compound	symmetry	case	functional	remark	result	experiment
Zn2SnSiP4	I-4	In replacing Si (InSi), 1/5 substitution	DFT (PBEsol)	-	calculated widest gap near the Fermi level 1.096 eV; calculated gap between filled and empty levels 0.000 eV	-
Mg2ZnN2	I4/mmm	(110) surface, 8.8 Å film	HSE03	-	ionization energy 4.75 eV	-
Hf4PtGa3	Pmm2	neutral vacancy on the Ga sublattice (VGa) (site 3 of 3), supercell size: 32 atoms	MS-B86bl	-	density of states within about 0.4 eV of the Fermi level 0.632 states/eV per atom	-
MgHgZnTe3	Cm	(010) face, 4.5 Å thick layer	r2SCAN meta-GGA	-	electron affinity 3.29 eV	-
Hf4CN	I4_1md	(110) face, 10.7 Å thick layer	HSE12s	doubtful: it includes the strain energy of another functional's geometry	surface energy 2.72 J/m2	-
CdCl2-type cobaltous chloride	-	two-dimensional crystal, 3-layer slab	mTASK	-	electron affinity 4.22 eV	-
α-ditantalum carbide	-	Cl replacing C (ClC), x_Cl = 25%	r2SCAN meta-GGA	-	lattice constant a 3.190 Å; lattice constant c 4.952 Å; mean distance from the doped site to its 6 nearest neighbours 2.357 Å; change in volume per atom 5.351 %	-
Cu2CrGaO4	C2/m	Ni replacing Cu (NiCu), 1/8 substitution	r2SCAN meta-GGA	-	net spin moment of the cell 1 μB; largest spin moment on one atom 2.555 μB	-
La2Pt3Sn	P6_3/mmc	In replacing Sn (InSn), 1/6 substitution	DFT (PBEsol)	-	density of states within about 0.4 eV of the Fermi level 0.734 states/eV per atom	-
TeO3	C2/m	-	evGW0@r²SCAN	-	calculated band gap 5.38 eV	TeO3 (R-3c): band gap 3.1 eV (reanalysis of a published diffuse reflectance spectrum)
Ca2SnS4	Pbam	(100) face, 7.0 Å thick layer	r2SCAN meta-GGA	-	electron affinity 4.19 eV	-
MgZr2	C2/m	(10-11) face, 5.5 Å thick layer	r²SCAN+SOC	-	work function 3.52 eV	-
Mn7Fe	Fm-3m	Co replacing Mn (CoMn) (next to 12 Mn), 1/28 substitution	r2SCAN meta-GGA	doubtful	density of states within about 0.4 eV of the Fermi level 1.121 states/eV per atom	-
HfSnSe2Te2	P-3m1	-	revTPSS	-	density of states within about 0.4 eV of the Fermi level 0.183 states/eV per atom	-
Ti4GaGeN2	P-6m2	Sn substituting for Ga, 1 in 4	DFT-LDA	doubtful: it includes the strain energy of another functional's geometry	substitution energy 0.35 eV	-
UOSe	P4/nmm	(100) surface, 7.6 Å film	DFT (PBEsol)	-	net moment 0.67 μB/atom	-
W4Re3MoSn4	Amm2	-	DFT (PBEsol)	-	longitudinal speed of sound in a polycrystal 4.510 km/s; transverse speed of sound in a polycrystal 2.486 km/s; elastic Debye temperature 314.2 K	-
Sb2SSeTe	P1	neutral S vacancy (site 1 of 3), 30-atom cell	rev-vdW-DF2	-	calculated gap between filled and empty levels 0.055 eV	-
K3Ag2F7	Ccce	Zn replacing Ag (ZnAg), 1/4 substitution	r2SCAN meta-GGA	-	substitution energy -3.80 eV	-
CsRbCd2OSe2	P-1	-	HSE06 hybrid DFT	-	energy of mixing from Cs2Cd2OSe2 and Rb2Cd2OSe2 in the C2/m structure 1.888 meV/atom	-
Y2TiPd9	P4/mmm	neutral vacancy on the Pd sublattice (VPd) (site 4 of 4), 24-atom supercell, referenced to the pure elements	DFT (PBEsol)	-	defect formation energy 1.93 eV	-
La2Pd3TiGe4	C222	Pt substituting for Pd (5-fold site), 1 in 9	PET-OMat-S (machine-learned potential)	-	substitution energy -0.37 eV	-
BaPd2Au	R-3m	(10-10) face, 8.0 Å thick layer	DFT-LDA	-	surface energy 1.44 J/m2	-
Zr2FeIn	P4/mmm	(110) face, 6.7 Å thick layer	DFT (PBEsol)	doubtful	largest spin moment on one atom 0.445 μB	-
ditantalum pentoxide	Pmmn	Al replacing Ta (AlTa), x_Al = 12.5%	r2SCAN meta-GGA	-	lattice constant a 3.821 Å; lattice constant b 12.84 Å; lattice constant c 3.861 Å; mean distance from the doped site to its 6 nearest neighbours 1.906 Å; change in volume per atom -2.039 %	-
Au2Ag8In	C2/m	-	AM05	doubtful: it includes the strain energy of another functional's geometry	energy of formation -0.05 eV/atom	-
ordered HfSe1.5Te0.5	P3m1	-	optB88-vdW	-	density of states within about 0.4 eV of the Fermi level 0.181 states/eV per atom	-
MgCd2Cl6	-	neutral Cl vacancy (next to 1 Cd and 2 Mg) in a sheet, 27-atom cell, from the pure elements	MS1	doubtful: it includes the strain energy of another functional's geometry	defect formation energy 3.52 eV	-
Ag5Al2	I4/mmm	(110) face, 6.5 Å thick layer	HSE06 hybrid DFT	doubtful	density of states within about 0.2 eV of the Fermi level 0.234 states/eV per atom	-
SnNb2MoS8	P3m1	neutral S vacancy (site 7 of 8), 36-atom cell	HSE06 hybrid DFT	-	density of states within about 0.4 eV of the Fermi level 0.207 states/eV per atom; spin polarisation near the Fermi level -44.27 %; net spin moment of the cell 7.642 μB; largest spin moment on one atom 0.605 μB	-
ZrCr2Al4	I4/mmm	(101) face, 3.9 Å thick layer	SevenNet-l3i5 (machine-learned potential)	-	surface energy 1.68 J/m2	-
Ta3V2S8	C2/m	-	DFT (PBEsol)	-	volume 17.2 Å³/atom	-